Simulation summary

* delafossite copper indium oxide (R-3m, No. 166): AM05 atomic volume 14.0 Å³ per atom [expt.: volume = 13.60 Å³/atom (diffraction)]
* trigonal Cd2SeTe (P3m1, No. 156), -1% [1-100] uniaxial strain: DFT-HSE06 calculated smallest direct gap 0.758 eV
* tetragonal TiNbRu2 (P4/mmm, No. 123): PET-MAD-S 1.6 (machine-learned potential) lowest ω_opt(Γ) (< 0 if imaginary) 124.8 cm⁻¹
* monoclinic CoAgCu2 (C2/m, No. 12), ε_biax = +3% in the (001) plane: EAM (force field) energy difference ΔE with respect to the unstrained lattice 3.621 meV per atom, average in-plane stress (tensile positive) 1.305 GPa